| formula | space group | case | method | remark | calculated bandgap energy [eV] | experiment |
|---|---|---|---|---|---|---|
| In | I4/mmm | (100) surface, 8.4 Å film | DFT (PBEsol) | - | 0.00 | bulk In (I4/mmm): band gap 0 eV (a metal, no gap) |
| ordered Zr0.5Ti0.5Si | - | (100) surface slab, film thickness ~8 Å, plane indexed on the ordered lattice | DFT (r2SCAN) | - | 0.00 | - |
| (11-20)-oriented CSi3 surface | P3m1 | 8.4 Å thick film | DFT (PBEsol) | doubtful: the gap is so narrow that the bands may be crossed or inverted | 0.05 | - |
| Ga2AlSb3 | C2221 | (110) surface, 17.4 Å film | HSE06@PBE | - | 0.91 | - |
| Al3In2BN6 | P1 | - | GW (G0W0@PBE) | - | 3.36 | - |
| ordered AlAs0.5Sb0.5 | R3m | - | DFT (PBEsol) | - | 0.41 | - |
| tetragonal sodium tantalum oxide | P4/mbm | - | PBE0 | doubtful: the step to a band edge, which was taken from another method's bands, may not hold here | 4.52 | NaTaO3 (perovskite): band gap 4.0 eV (approximate value) |
| baddeleyite (zirconium oxide) | - | (001)-oriented surface, 7.8 Å thick film | HSE06@PBE | - | 5.79 | bulk ZrO2 (P21/c): band gap 5.5 eV |
| (101)-oriented bismuth oxyselenide surface | I4/mmm | 7.5 Å thick film | HSE06@PBE | - | 2.49 | - |
| (11-20)-oriented Pb4SnTe5 surface | R-3m | 9.1 Å thick film | DFT (PBEsol) | - | 0.70 | Pb0.8Sn0.2Te (alloy, Fm-3m): band gap 0.21 eV (300 K, p-type, electrolyte contact, near-surface region, capacitance-voltage extrapolation) |
| (010)-oriented ordered Ge0.5Sn0.5O2 surface | Cmmm | 10.0 Å thick film | HSE06@PBE | - | 2.26 | - |
| ordered W0.5Mo0.5S2 | C2/m | - | PBE0@PBE | - | 1.97 | W0.5Mo0.5S2 (alloy, P63/mmc): band gap 1.4 eV (photoluminescence at ambient conditions) |
| (11-20)-oriented GaAlO3 surface | R3c | 4.9 Å thick film | HSE06@PBE | - | 3.70 | GaAlO3 (alloy, R-3c): band gap 6.45 eV (film, XPS energy-loss onset) |
| (001)-oriented tetragonal γ-lithium metaaluminate surface | - | 11.0 Å thick film | PBE0@PBE | - | 6.32 | - |
| Sn2F3I | Cmcm | - | DFT (r2SCAN) | - | 2.61 | - |
| (11-20)-oriented ordered SnS0.5Se0.5 surface | R-3m | 4.1 Å thick film | hybrid DFT (HSE06) | - | 1.80 | - |